1. Al$_{3}$Sn [Pm-3m]: PBEsol cell volume per atom 19.0 Å³/atom
2. trigonal selenium, +0.75% uniaxial strain along [1-100]: HSE06+D3 lowest zone-center optical phonon frequency (negative if imaginary) 85.72 1/cm
3. Zr2SSeTe2 [P3m1, No. 156]: rev-vdW-DF2 formation energy per atom -1.26 eV atom⁻¹
4. Pt$_{4}$Rh$_{6}$LiAu [I4/mmm]: PBEsol+DMFT calculated energy gap 0.00 eV
5. CuPt-ordered InAlP$_{2}$ [R3m], at 6 GPa: HSE06 calculated direct band gap 2.846 eV; vs experimental value: In0.5Al0.5P (zincblende random alloy, F-43m): smallest direct gap 2.6 eV (film, low-temperature optical absorption)
6. In$_{2}$SbBi [P-4m2]: r2SCAN+D3(BJ) formation energy per atom -0.12 eV atom⁻¹
7. Ba$_{4}$Si$_{3}$GeO$_{12}$ [P1]: MACE-MPA-0 (machine-learned potential) G$_{Hill}$ 27.70 GPa, Young's modulus (Voigt–Reuss–Hill average) 70.59 GPa, maximum zone-centre phonon frequency ω$_{max}$ of the modelled cell 972.1 1/cm, mixing energy relative to BaSiO$_{3}$ and BaGeO$_{3}$ in the P212121 structure 1.869 meV/atom, ν$_{VRH}$ 0.274, polycrystalline longitudinal sound velocity 4.514 km/s
8. Sn$_{2}$Si$_{3}$Se$_{6}$ [C2]: PET-MAD-S 1.6 (machine-learned potential) lowest zone-center optical phonon frequency (negative if imaginary) -65.86 1/cm
9. NiAs-type AuSn, +2.4% biaxial strain in the (0001) plane: vdW-DF (remark: without LO-TO splitting) highest phonon wavenumber at q = 0 (without LO–TO splitting) 139 1/cm
10. WRuRhPt [Pmmm]: optB88-vdW cell volume per atom 14.8 Å³/atom
11. BaSrMgTeO$_{6}$ [Cm]: r²SCAN (remark: doubtful) formation energy per atom -2.52 eV atom⁻¹
12. Ti2VSi2Ge [Cmmm]: PBEsol N(E) within ~0.2 eV of E$_{F}$ 0.602 states/eV per atom, G$_{Hill}$ 51.49 GPa, Young's modulus (Voigt–Reuss–Hill average) 138.4 GPa, unscreened plasma energy averaged over polarisation directions 4.306 eV, product of resistivity and electron mean free path, averaged over directions 11.67 10⁻¹⁶ Ω m², ν$_{VRH}$ 0.344